Calculated properties

- Ag2InGaSeTe3 in P1, #1, at 4 GPa: PBEsol atomic volume 27.9 Å3/atom
- MgZnO2 in P3m1, +2% biaxial strain in the (0001) plane: PBEsol atomic volume 12.0 Å3/atom
- Li2InGaTe4 in I-42m: MACE-MPA-0 (machine-learned potential) atomic volume 31.9 Å3/atom
- MgAgCu2 in I4/mmm, #139: EAM (force field) atomic volume 16.0 Å3/atom
- In5N2As2Sb in R3m, #160: vdW-DF-cx atomic volume 24.5 Å3/atom
- SnGe9 in R3m, #160: MACE-MPA-0 (machine-learned potential) atomic volume 24.5 Å3/atom
- MgNi3Ag2 in P-3m1, #164: PBEsol atomic volume 13.4 Å3/atom
- CaTiN2 in Pmmn, #59: LDA atomic volume 12.8 Å3/atom [measured: volume 13.41 Å³/atom (293 K, diffraction)]
- Al2NP in P3m1: LDA atomic volume 14.7 Å3/atom
- CoSnSi in F-43m, #216: PET-OMAD-S (machine-learned potential) atomic volume 15.8 Å3/atom
- BaCa3Te4 in P4/mmm: PBEsol atomic volume 34.2 Å3/atom
- Cu2HfP2 in P-3m1: LDA atomic volume 14.4 Å3/atom
- Mg2LaCu2 in I4/mmm, #139: HSE06 atomic volume 21.6 Å3/atom
- BaSrB2O5 in P1, #1: MACE-MPA-0 (machine-learned potential) atomic volume 15.2 Å3/atom
- KNa2TlBr3Cl in Pm: r²SCAN atomic volume 30.2 Å3/atom
- MgZrSe2 in P63/mmc, #194: SevenNet-l3i5 (machine-learned potential) atomic volume 21.0 Å3/atom